DFT results

TiS₃ (P2₁/m, monoclinic) | revTPSS (remark: it relaxed far from the starting structure) | volume 22 Å³ per atom [measured: volume 18.12 Å³/atom (293 K, diffraction)]
Cu₂Y (Imma, orthorhombic) | r²SCAN | volume 18 Å³ per atom [measured: volume 18.07 Å³/atom (diffraction)]